DFT results

Measurements on unstrained Cr2GaC (P63/mmc) find a = 2.88, c = 12.61 Å and a density of 6.81 g/cm³ (theoretical density from lattice parameters). r2SCAN predicts that Cr₂GaC MAX phase in P6₃/mmc (-2% biaxial strain in the (0001) plane) has an a of 2.797 Å, a lattice parameter c of 12.59 Å, a density ρ of 7.228 g/cc, a nearest-neighbor distance averaged over all atoms of 2.115 Å, a shortest C–neighbor distance in the first coordination shell of 1.947 Å and a distance from C to its farthest first-shell neighbor of 1.947 Å. PBEsol predicts that Mn2Co4SiGe in P4/mmm has an a of 3.960 Å, a lattice parameter c of 5.620 Å, a density ρ of 8.410 g/cc and a nearest-neighbor distance averaged over all atoms of 2.418 Å. r2SCAN gives BaAl₂ZrO₆ (barium aluminum zirconium oxide) in P2₁/c (-1.2% biaxial strain in the (001) plane) an a of 5.452 Å, a length of lattice vector b of 5.136 Å, a lattice parameter c of 10.62 Å, a density ρ of 4.658 g/cc, a nearest-neighbor distance averaged over all atoms of 1.865 Å and a shortest Zr–neighbor distance in the first coordination shell of 2.005 Å. r2SCAN gives the Ta-Mo compound TaMo₆ in Fmmm an a of 3.168 Å, a length of lattice vector b of 4.496 Å, a lattice parameter c of 31.30 Å, a density ρ of 11.27 g/cc and a nearest-neighbor distance averaged over all atoms of 2.720 Å. r2SCAN predicts that Pt4BSi in C2/m has an a of 5.546 Å, a length of lattice vector b of 5.540 Å, a lattice parameter c of 5.558 Å, a density ρ of 15.99 g/cc, a nearest-neighbor distance averaged over all atoms of 2.270 Å and an interaxial angle β in the conventional cell of 94.69 °. r2SCAN predicts that Zr₃IrCoNiAl₃ in P6̄ (+2.4% biaxial strain in the (0001) plane) has an a of 7.173 Å, a lattice parameter c of 3.308 Å, a density ρ of 7.484 g/cc, a nearest-neighbor distance averaged over all atoms of 2.574 Å, a shortest Zr–neighbor distance in the first coordination shell of 2.671 Å and a distance from Zr to its farthest first-shell neighbor of 3.067 Å. r2SCAN gives Sr₄Zn₈SnGeSi₆ in I4̄2m an a of 6.130 Å, a lattice parameter c of 21.16 Å, a density ρ of 5.150 g/cc, a nearest-neighbor distance averaged over all atoms of 2.663 Å, a shortest Zn–neighbor distance in the first coordination shell of 2.429 Å and a distance from Zn to its farthest first-shell neighbor of 2.698 Å. r2SCAN gives the Ba-Ca-Au compound Ba₂CaAu in Pmmn (-0.8% biaxial strain in the (100) plane) an a of 4.285 Å, a length of lattice vector b of 11.23 Å, a lattice parameter c of 7.387 Å, a density ρ of 4.781 g/cc, a nearest-neighbor distance averaged over all atoms of 3.169 Å and a shortest Ca–neighbor distance in the first coordination shell of 2.954 Å. Experiment gives UFe3B2 (P6/mmm) a = 5.049, c = 3 Å (X-ray diffraction). r2SCAN gives UFe₃B₂ (uranium iron boride) in P6/mmm an a of 5.071 Å, a lattice parameter c of 2.807 Å, a density ρ of 11.35 g/cc, a nearest-neighbor distance averaged over all atoms of 2.158 Å, a shortest B–neighbor distance in the first coordination shell of 2.028 Å and a distance from B to its farthest first-shell neighbor of 2.028 Å. HSE06 predicts that AuInS₂ (gold indium sulfide) in P4₂/m has an a of 6.380 Å, a lattice parameter c of 6.778 Å, a density ρ of 4.525 g/cc, a nearest-neighbor distance averaged over all atoms of 2.351 Å, a shortest S–neighbor distance in the first coordination shell of 2.299 Å and a distance from S to its farthest first-shell neighbor of 2.505 Å. In experiments on unstrained Ba2ZrO4 (I4/mmm), a = 4.205, c = 13.587 Å (diffraction). HSE06 gives Ruddlesden-Popper Ba₂ZrO₄ in I4/mmm (+1% uniaxial strain along [001]) an a of 4.176 Å, a lattice parameter c of 13.55 Å, a density ρ of 6.039 g/cc, a nearest-neighbor distance averaged over all atoms of 2.260 Å, a shortest O–neighbor distance in the first coordination shell of 2.088 Å and a distance from O to its farthest first-shell neighbor of 2.120 Å. r2SCAN predicts that BaAg₂SiS₃Se in P1 has an a of 6.279 Å, a length of lattice vector b of 6.317 Å, a lattice parameter c of 6.321 Å, a density ρ of 4.813 g/cc and a nearest-neighbor distance averaged over all atoms of 2.385 Å. r2SCAN gives the Hf-Pt-Sn compound Hf₆PtSn in R3̄ an a of 7.726 Å, a lattice parameter c of 9.465 Å, a density ρ of 14.10 g/cc and a nearest-neighbor distance averaged over all atoms of 2.759 Å. r2SCAN predicts that Y2Sc2Ge2N in I4/mmm has an a of 4.305 Å, a lattice parameter c of 15.13 Å, a density ρ of 5.059 g/cc and a nearest-neighbor distance averaged over all atoms of 2.490 Å. r2SCAN gives the Mg-Ta-Ir compound MgTaIr₂ in Fm3̄m an a of 6.285 Å, a density ρ of 15.78 g/cc and a nearest-neighbor distance averaged over all atoms of 2.722 Å. r2SCAN predicts that PbSi₆CGe₆ in Cm (-0.5% biaxial strain in the (001) plane) has an a of 16.72 Å, a length of lattice vector b of 3.824 Å, a lattice parameter c of 9.536 Å, a density ρ of 4.837 g/cc, a nearest-neighbor distance averaged over all atoms of 2.281 Å and a shortest Si–neighbor distance in the first coordination shell of 1.937 Å.